Simulation summary

TiNbGe (space group I4/mmm) | hybrid DFT (HSE06) (remark: doubtful: it includes the strain energy of another functional's geometry) | formation energy: -0.6 eV/atom
monoclinic Sc6Bi2SbSe3 (space group C2/m) | DFT (r2SCAN) | formation energy: -1.4 eV/atom
TiCu4 (space group I4/m) | DFT (r2SCAN) | formation energy: -0.1 eV/atom; vs observed: TiCu4 (Pnma): formation enthalpy = -27.65 kJ/mol (calorimetry)
trigonal IrCoGeO6 (space group P-31m) | DFT (LDA) (remark: doubtful: it includes the strain energy of another functional's geometry) | formation energy: -1.4 eV/atom
hexagonal dizirconium silicide (space group P-62m) | TM | formation energy: -0.8 eV/atom; vs observed: Zr2Si (CuAl2 type, I4/mcm): formation enthalpy = -50 kcal/mol (298 K)
monoclinic HfTiZr2Se2O10 (space group Cm) | HSE06+D3(BJ) (remark: doubtful: it includes the strain energy of another functional's geometry) | formation energy: -2.4 eV/atom
orthorhombic La2NiGaSi2 (space group Imm2) | MACE-MPA-0 (machine-learned potential) | formation energy: -0.8 eV/atom
monoclinic NaAgZnCdIn2S6 (space group Pm) | DFT (r2SCAN) | formation energy: -0.8 eV/atom
Mg4ZnHg3F8 (space group R-3m) | r2SCAN+SOC (remark: doubtful: it includes the strain energy of another functional's geometry) | formation energy: -2.7 eV/atom
orthorhombic CuGeO3 (space group Pmma) | TM (remark: doubtful: it includes the strain energy of another functional's geometry) | formation energy: -1.2 eV/atom
orthorhombic In3As2Sb (space group Cmc21) | hybrid DFT (HSE06) (remark: doubtful: it includes the strain energy of another functional's geometry) | formation energy: -0.3 eV/atom
Ti2V2Ir (space group I4/mmm) | DFT (r2SCAN) | formation energy: -0.5 eV/atom
rhombohedral Li4SrAs2 (space group R-3m) | SCAN (remark: doubtful: it includes the strain energy of another functional's geometry) | formation energy: -1.0 eV/atom
cubic Fe7InN2 (space group Fm-3m) | DFT (r2SCAN) | formation energy: 0.0 eV/atom
tetragonal RhPdGa (space group I4mm) | PET-OMAD-S (machine-learned potential) | formation energy: -0.5 eV/atom
monoclinic TaW7As8 (space group Cm) | SevenNet-l3i5 (machine-learned potential) | formation energy: -0.1 eV/atom